Calculated properties

1. Mg₅Ag₄Cu(110) surface (P4/mmm, No. 123), 9.1 Å film: SG4 vacuum work function 3.95 eV
2. Ba₂Sr₂PbGeS₈ (Pm, No. 6): DFT-r2SCAN (remark: doubtful: the cell and its end members may not have kept one structure) ΔH_mix relative to BaSrGeS₄ (P21/m) and BaSrPbS₄ (P21/m) 9.853 meV/atom
3. Sr₂PdSn₃ (Fmmm, No. 69): PBEsol+SOC density of states within about 0.4 eV of the Fermi energy 0.453 states/eV per atom
4. α-AgGaO₂, chromium dopant on a gallium site, 1 in 7: DFT-HSE06 calculated maximum bandgap in the neighbourhood of the Fermi energy 2.110 eV, calculated energy gap between occupied and unoccupied states 2.110 eV, net spin magnetic moment per cell 3 μB, largest single-site spin moment (m_max) 2.895 μB [lab value: undoped AgGaO2 (3-layer polytype, R-3m): band gap = 2.5 eV (powder, diffuse reflectance)]
5. Y2PdAs2 (P63mc): PET-OMat-S (machine-learned potential) (remark: without LO-TO splitting) ω_max(Γ) 221 cm^-1
6. RuPtP (F-43m), (110) surface, 7.8 Å film: DFT-PBEsol vacuum work function 4.90 eV
7. LaVO4 (P4/nbm), (100) surface, 5.7 Å film: DFT-PBEsol calculated bandgap 3.22 eV [lab value: bulk LaVO4 (monoclinic monazite, P21/c): band gap = 3.4 eV (powder, 300 K, diffuse reflectance)]
8. ordered Sc₀.₂₅In₀.₂₅Al₀.₅N (P3m1, No. 156), neutral aluminum vacancy (site 1 of 4), 48-atom cell: DFT-HSE06 (remark: doubtful: the cell, or its vacuum, may be too small for this result) calculated maximum bandgap in the neighbourhood of the Fermi energy 0.892 eV, calculated energy gap between occupied and unoccupied states 0.203 eV